Simulation summary

Compound; Space group; System; experiment; Functional; Remark; Result
MoNiB₂; -; (001) surface slab, slab thickness of about 13 Å, indexed in the ordered cell, Ni atoms nearest the surface replaced with Pt; -; vdW-DF; -; work function Φ 4.73 eV
ordered Ta₀.₆Nb₀.₄; I4/mmm; -; -; r2SCAN+D3(BJ)-ATM; -; electronic density of states near the Fermi level (within about 0.4 eV) 1.311 states/eV per atom
Hf₄CN₃(10-10); P-3m1; t_film = 8.2 Å; -; DFT (PBEsol); -; surface energy 2.61 J/m²
Ca₂Zn₂Bi₃; P-1; lead incorporated on the bismuth sublattice (Pb_{Bi}) (next to 1 Bi, 6 Ca and 1 Zn), sublattice concentration 1/12; -; N12; doubtful: it includes the strain energy of another functional's geometry; ΔE_sub 0.40 eV
Y3AsS2; Immm; (100) surface, 3.9 Å film; -; rev-vdW-DF2; -; electronic density of states near the Fermi level (within about 0.2 eV) 0.903 states/eV per atom
ordered Nb₃Al₀.₅Ga₀.₅C; Amm2; -; -; WC; doubtful: it includes the strain energy of another functional's geometry; excess enthalpy over a mechanical mixture of Cmcm Nb₃GaC and Cmcm Nb₃AlC -0.099 meV/atom
Ba₃NbFe₂O₉; P-3m1; cobalt incorporated on the iron sublattice (Co_{Fe}), sublattice concentration 1/4; -; DFT (PBEsol); -; "electronic density of states near the Fermi level (within about 0.4 eV) 0.230 states/eV per atom; spin polarization P close to the Fermi level -71.20 %; total spin moment ms of the cell 13 μB; max. atomic spin moment ms 3.341 μB"
ordered CdTe₀.₅Se₀.₅; Pmc2₁; -; -; HSE12; -; computed Eg 1.70 eV
titanium aluminide (TiAl); P3m1; neutral vacant aluminum site (Va_{Al}) (site 2 of 5), 40-atom simulation cell; -; hybrid DFT (HSE06); -; electronic density of states near the Fermi level (within about 0.4 eV) 0.621 states/eV per atom
rubidium hexafluororuthenate(V) (RbRuF₆); -; (11-20) surface slab, thickness: approx. 8 Å; -; HISS; -; ionization potential 11.18 eV
MgZn₂O₃; Amm2; iron incorporated on the zinc sublattice (Fe_{Zn}) (site 3 of 4), sublattice concentration 1/8; MgZn2O3 (alloy, P63mc): band gap = 3.99 eV (film, optical transmission); DSH; doubtful; "computed largest gap near EF 2.222 eV; computed E_gap (HOMO-LUMO) 2.222 eV"
BaRu₂As₂; -; (101) surface slab, slab thickness of about 8 Å, indexed in the ordered cell, As atoms nearest the surface replaced with Sb; -; WC; -; electronic density of states near the Fermi level (within about 0.2 eV) 1.010 states/eV per atom
HfCo₃Al₂; P-3m1; iridium incorporated on the cobalt sublattice (Ir_{Co}) (next to 4 Al and 4 Hf), sublattice concentration 1/18; -; hybrid DFT (HSE06); doubtful: it includes the strain energy of another functional's geometry; ΔE_sub -1.66 eV
CoCu₄Al₅(010); C2/m; t_film = 8.0 Å; -; hybrid DFT (HSE06); doubtful: it includes the strain energy of another functional's geometry; surface energy 1.56 J/m²
AgZn₅; P-62m; neutral zinc antisite on the silver site (Zn_{Ag}), supercell size: 36 atoms, chemical potential limit: Zn-rich; -; DFT (LDA); doubtful: it includes the strain energy of another functional's geometry; energy of formation 0.31 eV
AgAu₃In₄O₈; R-3m; -; -; SevenNet-l3i5+D3(BJ) (machine-learned potential); -; bulk modulus 126 GPa